DFT results

- B2SiV5 T2 phase, uniaxially strained by +3% along [110]: DFT (r2SCAN) mean lateral strain ε_lat -0.610 %
- BaSrTi2O6 (BST 50/50) in Amm2, #38, uniaxially strained by +0.75% along [001]: DFT-PBE (remark: doubtful) harmonic mean of the directional hole effective masses 1.259 m_0
- Sb2TiFeO6 in Pmm2: DFT-PBE (remark: not the ground state) net magnetic moment μ 0.40 Bohr magnetons per atom
- Zr6TiGeO16 in C2: r2SCAN+rVV10 (remark: doubtful: it includes the strain energy of another functional's geometry) enthalpy of formation -3.56 eV atom⁻¹
- Ni2OSe in P4/mmm, #123: CHGNet 0.3.0 (machine-learned potential) lowest Γ-point phonon frequency excluding acoustic modes (imaginary reported as negative) -178.6 cm-1
- C2PdRb2 in P-3m1, #164, keeping the K2PdC2 lattice: DFT (LDA) theoretical direct band gap 1.736 eV; vs experiment: unstrained C2PdRb2 (P-3m1): smallest direct gap 2.77 eV (powder, diffuse reflectance)
- O8Ti3Zr in P-4m2, #115, +1.2% biaxial strain parallel to (001): DFT-PBE mean atomic volume 12.5 Å³/atom
- MgO6Zn5 in P31m, #157: DFT-PBE me* 0.19 m_0
- PtRu in P-6m2, #187, under 8 GPa pressure: DFT (r2SCAN) density of states within about 0.2 eV of the Fermi energy 1.291 states/eV per atom, ⟨vF⟩ 3.778 10⁵ m/s
- PdPtSe4 in P21/c, #14: DFT (LDA) (remark: doubtful: the gap is so narrow that the bands may be crossed or inverted) theoretical direct band gap 0.387 eV
- InP (indium monophosphide), +2% biaxial strain parallel to (001): DFT-PBE theoretical bandgap 0.22 eV; vs experiment: unstrained InP (zinc blende, F-43m): band gap 1.34 eV (300 K)
- wurtzite magnesium monosulfide in P63mc, #186, -1.6% biaxial strain parallel to (0001): PBE0@PBE theoretical bandgap 5.34 eV
- rock-salt indium mononitride, +1.5% biaxial strain parallel to (001): SCAN mean atomic volume 12.7 Å³/atom; vs experiment: unstrained InN (P63mc): volume 15.39 Å³/atom (diffraction)
- Cu2SnS3 in Cc, -3.6% uniaxial strain along [010]: DFT-PBEsol mean atomic volume 19.3 Å³/atom; vs experiment: unstrained Cu2SnS3 (Cc): volume 20.06 Å³/atom (293 K, diffraction)
- SnGeO4 in Cmmm: MACE-MPA-0 (machine-learned potential) lowest Γ-point phonon frequency excluding acoustic modes (imaginary reported as negative) 123.3 cm-1
- GaSSeTl in P3m1, #156: r2SCAN+D3(BJ)-ATM (remark: doubtful: the gap is so narrow that the bands may be inverted) harmonic mean of the directional hole effective masses 0.102 m_0
- AlB2-type molybdenum diboride: DFT-PBEsol mean atomic volume 8.6 Å³/atom; vs experiment: volume 8.27 Å³/atom (diffraction)
- I2SSb2Se in P21/m, #11, ε = -2.4% along [001], all other strain components zero: PBE+D3(BJ) strain energy per atom 1.937 meV per atom, applied uniaxial stress (σ > 0 for tension) -0.877 GPa
- B2 CoFe in Pm-3m, #221: DFT-PBE density of states within about 0.2 eV of the Fermi energy 0.719 states/eV per atom, ⟨vF⟩ 3.431 10⁵ m/s, spin polarization P close to the Fermi level -61.63 %, largest on-site spin moment 2.769 μ_B; vs experiment: ordered moment 3.05 μB (ordered CsCl type, for Fe, approximate)
- In3N4Sc in P3m1, #156: MACE-MPA-0 (machine-learned potential) mean atomic volume 15.7 Å³/atom
- Ba2ZrSnO6 in P4/mmm, -2.4% biaxial strain in the (001) plane: mBJ me* 0.35 m_0
- thortveitite-type cadmium diarsenate, +0.75% biaxial strain parallel to (001): DFT-PBE a 7.171 Å, unit-cell edge length b 9.316 Å, unit-cell parameter c 4.916 Å, ρ_calc 5.038 g/cm3, average nearest-neighbor distance ⟨dNN⟩ 1.817 Å, shortest bond length from O to its first coordination sphere 1.706 Å; vs experiment: Cd2As2O7 (C2/m): a = 6.945, b = 9.037, c = 4.853 Å (X-ray diffraction, on the paper's own axes)
- Li2PtF6 (lithium hexafluoroplatinate(IV)) in P42/mnm, #136: mBJ (remark: doubtful) harmonic mean of the directional hole effective masses 8.751 m_0
- RuCoNi2Si8 in P2/m: PET-OMat-S (machine-learned potential) (remark: without LO-TO splitting) highest Γ-point phonon frequency 379 cm-1